- CoPt3Al4 (R3), at 4.5 GPa: HSE06 calculated energy band gap 0.0 eV
- w-boron nitride: r2SCAN ρ 3.485 g/cc, mean nearest-neighbor separation 1.562 Å, mean interatomic distance between boron and its 4 nearest neighbouring atoms 1.566 Å [observed: density = 3.49 g/cm³ (wurtzite, calculated from X-ray data)]
- Ga4AsBi3 (P-43m): HISS Poisson's ratio from the Hill-averaged bulk and shear moduli 0.239, polycrystalline longitudinal elastic wave velocity vl 3.718 km s⁻¹, polycrystalline shear wave velocity 2.176 km s⁻¹, Debye temperature from elastic constants 234.2 K
- In₄SSe (C2/m, #12), (001) in-plane biaxial strain of -1%: r2SCAN density of states within about 0.2 eV of the Fermi energy 0.279 states/eV per atom, strain energy per atom 0.649 meV per atom, mean in-plane stress σ∥ (positive = tensile) -0.374 GPa
- AlSc₂F₉ (P3̄m1, #164): PBEsol formation energy -3.8 eV per atom
- indium monotelluride (Pnnm, #58): LDA maximum zone-centre vibrational frequency of the computational cell 182.6 cm⁻¹
- zinc aluminate spinel (Fd3̄m, #227), uniaxial strain ∥ [111]: -0.75%: PBEsol volume 9 Å3/atom [observed: unstrained ZnAl2O4 (Fd-3m): volume = 9.44 Å³/atom (diffraction)]
- SnCr₃Ge₂ (P6/mmm, #191): SevenNet-l3i5 (machine-learned potential) bulk modulus B 143 GPa
- Cd₂SrAs₂O₈ (R3̄, #148): AK13 average ε∞ 3.374, static refractive index n(0) averaged over directions 1.837, double refraction (ne − no) -0.001
- ringwoodite (magnesium orthosilicate), uniaxial strain ∥ [111]: -1.5%: PBEsol (remark: without LO-TO splitting) ω_max(Γ) 822 cm⁻¹ [observed: unstrained Mg2SiO4 (spinel, Fd-3m): highest zone-centre phonon = 837 cm⁻¹ (powder, micro-Raman)]
- InAuPd (Imma, #74): r2SCAN frequency of the lowest Γ-point optical mode (negative values denote imaginary frequencies) 30.01 cm⁻¹
- rocksalt scandium monoselenide, (001) in-plane biaxial strain of -1%: WC calculated energy band gap 0.0 eV
- AlGa₃AsSb₃ (Pmm2, #25), (100) in-plane biaxial strain of +2.4%: r2SCAN (remark: without LO-TO splitting) ω_max(Γ) 322 cm⁻¹
- InZr₃N (Pmmm, #47): mBEEF calculated energy band gap 0.0 eV
- Ni₂ZrSc (P4/mmm, #123): r2SCAN+rVV10 calculated energy band gap 0.0 eV
- marcasite iron(II) disulfide (Pnnm, #58), at 4 gigapascals: PET-OMAD-S (machine-learned potential) isotropic shear modulus μ (Hill approximation) 130.4 GPa, VRH-averaged elastic modulus E 313.8 GPa, Poisson's ratio from the Hill-averaged bulk and shear moduli 0.203, polycrystalline longitudinal elastic wave velocity vl 8.181 km s⁻¹, polycrystalline shear wave velocity 4.993 km s⁻¹, Debye temperature from elastic constants 703.7 K [observed: FeS2 (phase not stated) at ambient pressure: Debye temperature = 645 K (22 to 57 K, calorimetric, mean value fitted over temperature range); FeS2 (pyrite, Pa-3) at ambient pressure: shear modulus = 125.8 GPa, Young's modulus = 286.8 GPa (298 K, average value), Poisson's ratio = 0.16 (isotropic mean value for mineral), longitudinal speed of sound = 8 km/s (average P-wave velocity of mineral), transverse speed of sound = 5.166 km/s]
- SnCu₂BeTe₄ (I4̄2m, #121): LDA (remark: doubtful: it includes the strain energy of another functional's geometry) formation energy -0.1 eV per atom
- Bi3SbS4F4 (Pm): rVV10 CBM effective mass 0.51 m0
- Al₂InScN₄ (P2/m, #10): DD-r2SCANH calculated energy band gap 3.2 eV
- Ga₃AlTi₂Lu (Fmm2, #42): OFR2 formation energy -0.5 eV per atom
- NiAs-type titanium arsenide, [112̄0]–[11̄00] shear strain: +1.5%: rMS-RPBEl density of states within about 0.2 eV of the Fermi energy 0.759 states/eV per atom, average electron speed at the Fermi level 3.162 10⁵ m/s, strain energy per atom 0.662 meV per atom, shear stress τ 0.787 GPa
- WZrSe₃Te (P3m1, #156): rVV10 formation energy -0.6 eV per atom
- Sn₂Ta₃Hf₃ (R32, #155): HSEsol volume 20 Å3/atom
- Mg₇S₂Se₃Te₂ (R3m, #160), (0001)-plane biaxial strain: +2%, cell clamped out of plane: r2SCAN strain energy per atom 7.173 meV per atom, mean in-plane stress σ∥ (positive = tensile) 2.029 GPa